- PbMoO4 in I41/amd: r²SCAN-L volume per atom 17.2 A^3/atom [observed: PbMoO4 (I41/a): volume 14.88 Å³/atom (diffraction)]
- MgLi2Br4 in Cmmm, +1.6% strain applied along the [010] axis: DFT (LDA) energy relative to the unstrained structure 0.601 meV per atom, uniaxial normal stress (compression negative) 0.592 GPa